First-principles data

With PBEsol, we obtain for Ti2Pt2InSb (titanium platinum indium antimonide) (I-42d) (remark: without LO-TO splitting) a top zone-centre optical mode of 262 cm-1.

With r²SCAN+D3(BJ), we obtain for InSbSeTe2 (C2/m) (using the BiSbSeTe2 cell parameters) (remark: without LO-TO splitting) a top zone-centre optical mode of 180 cm-1.

With PET-OMat-S (machine-learned potential), we obtain for MoNi6Al (P4/mmm) (remark: without LO-TO splitting) a top zone-centre optical mode of 311 cm-1.

With PBEsol, we obtain for tungsten carbide (WC) (Cmcm) (remark: without LO-TO splitting) a top zone-centre optical mode of 599 cm-1.

With r2SCAN, we obtain for BaSi6N8O (Imm2) (under biaxial strain of -2.4% in the (001) plane) (remark: without LO-TO splitting) a top zone-centre optical mode of 1221 cm-1.

With r2SCAN, we obtain for GdCuO2 (gadolinium copper oxide) (P63/mmc) ((0001)-plane biaxial strain: -3%, cell clamped out of plane) (remark: without LO-TO splitting) a top zone-centre optical mode of 769 cm-1.

Calculations on ScVO4 (Cmcm) with PBEsol (remark: without LO-TO splitting) yield a top zone-centre optical mode of 936 cm-1. In the lab, ScVO4 (I41/a) shows a highest zone-centre phonon of 826.1 cm⁻¹ (powder, Raman).

Calculations on palladium diantimonide (PdSb2) (Pnnm) with PET-OMAD-S (machine-learned potential) (remark: without LO-TO splitting) yield a top zone-centre optical mode of 205 cm-1.

With PBEsol, we obtain for the Ti-In compound Ti2In (Cmcm) ((001)-plane biaxial strain: -2.25%, cell clamped out of plane) (remark: without LO-TO splitting) a top zone-centre optical mode of 297 cm-1.

Calculations on AlGa2NAs2 (Imm2) with GAM (remark: without LO-TO splitting) yield a top zone-centre optical mode of 442 cm-1.

Calculations on Ge3C (R3m) with PET-OMAD-S (machine-learned potential) (remark: without LO-TO splitting) yield a top zone-centre optical mode of 612 cm-1.

With r2SCAN, we obtain for CoNi3Fe2 (P2/m) (remark: without LO-TO splitting) a top zone-centre optical mode of 292 cm-1.